Calculated properties

Formula; Symmetry; experiment; Functional; Mean atomic volume [Å^3/atom]
HfFe2Si2; Pbcm; -; r²SCAN; 13.2
EuRuSi₂; P2₁/m, no. 11; -; r²SCAN; 18.5
La₈Ge₅Te; I4̄, no. 82; -; r²SCAN; 30.0
EuIr2As2; P4/nmm; -; r²SCAN; 18.3
wurtzite InSb; P63mc; InSb (F-43m): volume = 34.12 Å³/atom (diffraction); r²SCAN; 35.2
Rh₂MoO₆; P4₂/mnm, no. 136; volume = 10.68 Å³/atom (diffraction); r²SCAN; 10.7
SrS₃; P4̄2₁m, no. 113; -; r²SCAN; 22.6
chalcopyrite CdSiAs₂; I4̄2d, no. 122; -; r2SCAN+rVV10; 23.7
MnCoNiSn; P4/nmm, no. 129; -; r²SCAN; 13.5
ε1-Cu3Ge; Pmmn; -; r2SCAN+rVV10; 12.2
HfMnGe; Pnma, no. 62; -; r²SCAN; 16.5
GeF₄; I4̄3m, no. 217; volume = 16.50 Å³/atom (diffraction); r2SCAN+rVV10; 14.6